DFT results

## orthorhombic Cu₂SnTe₃ (0 1 0) surface (Imm2), 19.3-Å-thick slab
HSE results
valence band maximum below the vacuum level: 4.77 eV

## tetragonal Ti₂Mo₂Rh (I4/mmm), manganese-for-molybdenum substitution (Mn_Mo), 1 in every 10 substituted
HSE12s results
average DOS within approximately ±0.4 eV of the Fermi level: 0.376 states/eV per atom

## trigonal Mg₇In₂Ga (P3m1), neutral vacancy on the indium sublattice (V_In) (8-fold site), 40-site supercell, all Δμ = 0 relative to the elemental phases
HSE results
remark: doubtful: it includes the strain energy of another functional's geometry
formation enthalpy: 1.08 eV

## rhombohedral Co₃Ga₃Ge (R3̄m), neutral gallium-on-cobalt antisite defect (Ga_Co), 28-site supercell, all Δμ = 0 relative to the elemental phases
HSE results
remark: doubtful: it includes the strain energy of another functional's geometry
formation enthalpy: 1.79 eV

## trigonal SrInAlGe₂ (112̄0) surface (P3m1), 8.7-Å-thick slab
HSE results
calculated electronic band gap: 0.37 eV

## PtN2 (Pa-3), Cr substituting for Pt, 1 in 8
HSE results
remark: doubtful: it includes the strain energy of another functional's geometry
substitution energy: -0.84 eV

## tetragonal Tl₂MnSnTe₄ (I4̄2m), neutral vacancy on the manganese sublattice (V_Mn), 32-site supercell, all Δμ = 0 relative to the elemental phases
SevenNet-l3i5 (machine-learned potential) results
remark: not the ground state
formation enthalpy: 0.53 eV

## CoCuSn2 (P-6m2), neutral Sn-on-Cu antisite, 32-atom cell, from the pure elements
HSE results
remark: doubtful: it includes the strain energy of another functional's geometry
formation enthalpy: 0.89 eV

## Cd2SeTe (Pmc21), (110) surface, 11.5 Å film
HSE12s+SOC results
valence band maximum below the vacuum level: 5.90 eV

## RbIn₄I₅, (100)-cut slab, film thickness ~11 Å, {310}-oriented with respect to the parent cubic axes, Tl in place of the outermost In
HSEsol results
calculated electronic band gap: 2.44 eV

## orthorhombic Sn₇Ge₂Si₅ (Imm2), gallium-for-tin substitution (Ga_Sn) (site 6 of 7), 1 in every 14 substituted
GGA-PBEsol results
remark: doubtful: it relaxed to a cell whose proportions differ from the given one's by over 8%
average DOS within approximately ±0.4 eV of the Fermi level: 0.153 states/eV per atom

## Cd2P3I (C2/c), (010) surface, 4.6 Å film
BEEF-vdW results
valence band maximum below the vacuum level: 4.57 eV

## Pd4NiAlP (P4/mmm), Cu substituting for Pd, 1 in 16
BEEF-vdW results
average DOS within approximately ±0.4 eV of the Fermi level: 0.289 states/eV per atom

## orthorhombic Zn₃V₂O₈ (Cmce)
WC results
calculated largest eigenvalue gap in the neighborhood of the Fermi level: 2.738 eV
calculated gap between the highest occupied and lowest unoccupied levels: 2.738 eV
measured: band gap = 2.96 eV (powder, UV-vis absorption edge with integrating sphere)

## tetragonal TaNbCo₄Al₂ (P4/mmm)
DFT-LDA results
net spin moment: 0.43 μ_B/atom

## monoclinic RbSbO₂ (0 0 1) surface (C2/c), 9.3-Å-thick slab
r²SCAN results
valence band maximum below the vacuum level: 4.53 eV